As measured, RuGe (P213) has a band gap of 0.15 eV (B20 cubic, ceramic, electrical resistivity). With HSE, we obtain for FeSi-type RuGe a theoretical electronic band gap of 0.63 eV.
Calculations on TiSnPb₂O₆ (space group P4/mmm) with MACE-MPA-0 (machine-learned potential) yield a ΔHf of -1.97 eV atom⁻¹.
Calculations on CaPb2Hf3O9 (space group Cmmm) with HSE (remark: doubtful: the k-points may have missed a band edge, or a crossing of bands) yield a theoretical electronic band gap of 4.26 eV.
With mBEEF, we obtain for HgCo₅ (space group Cmmm) a net magnetic moment μ of 1.44 μB per atom.
With DFT-LDA, we obtain for V₇Si (space group I4/mmm) a near-Fermi-level density of states (DOS, window half-width ≈ 0.2 eV) of 1.335 states/eV per atom.
Calculations on AgSb₂S₄ (space group R3̄m) with DFT-LDA yield a near-Fermi-level density of states (DOS, window half-width ≈ 0.2 eV) of 0.442 states/eV per atom.
Calculations on CSe₂ (carbon diselenide) (space group Cmce) with RPA@r²SCAN yield a ΔHf of 0.64 eV atom⁻¹.
Calculations on Sc3PdNi2 (space group P4/mmm) with MACE-MPA-0 (machine-learned potential) yield an elastic stiffness constant C44 of 40.88 GPa, a Voigt-Reuss-Hill Poisson ratio ν_VRH of 0.325, a longitudinal sound speed in the polycrystalline material of 5.247 km/s, a S-wave velocity of the polycrystalline material of 2.674 km/s and a Debye temperature derived from elastic moduli of 349.2 K.
When unstrained ZnGeN2 (Pna21) is measured, the volume is 11.40 Å³/atom (diffraction). With SevenNet-l3i5+D3(BJ) (machine-learned potential), we obtain for orthorhombic zinc germanium nitride (uniaxial [100] strain of +0.75%) a mean atomic volume of 11.5 Å³ per atom.
With HSE, we obtain for SnIn₂STe₂ (space group P3m1) a mean atomic volume of 29.3 Å³ per atom.
With GGA-PBEsol, we obtain for Co₃ZrTi₂ (space group P4/mmm) an incompressibility of 184 GPa.
Calculations on Ca4Ir2Co2AlGa (space group C2) with GGA-PBEsol yield a near-Fermi-level density of states (DOS, window half-width ≈ 0.2 eV) of 0.628 states/eV per atom, a spin polarization near the Fermi level of -13.50 % and a maximum spin magnetic moment on a single atom of 0.830 μB.